Computed values

- cubic Al2Mo (No. 225): DFT-PBEsol volume 18.2 Å³/atom
- monoclinic Ga5AlP6 (No. 8): TPSS (remark: doubtful: it includes the strain energy of another functional's geometry) formation energy -0.46 eV/atom
- orthorhombic Hf2YLaO7 (No. 74): DFT-PBEsol formation energy -3.69 eV/atom
- rhombohedral Be2KBO3F2 (No. 155): GW (G₀W₀@PBE) theoretical band gap 9.27 eV [experimental value: optical gap 8.43 eV (UV absorption edge)]
- trigonal W3TiCN3 (No. 156): PET-OMat-S (machine-learned potential) lowest optical phonon at the zone centre (negative if imaginary) 73.88 cm⁻¹
- tetragonal Al3As2Sb (No. 119): PBE+D4 bulk modulus 65 GPa
- hexagonal SnTa3S6 (No. 193): MACE-MPA-0 (machine-learned potential) volume 21.6 Å³/atom
- CoNi2Ag3 (Cm): PET-OMat-S (machine-learned potential) lowest optical phonon at the zone centre (negative if imaginary) 72.43 cm⁻¹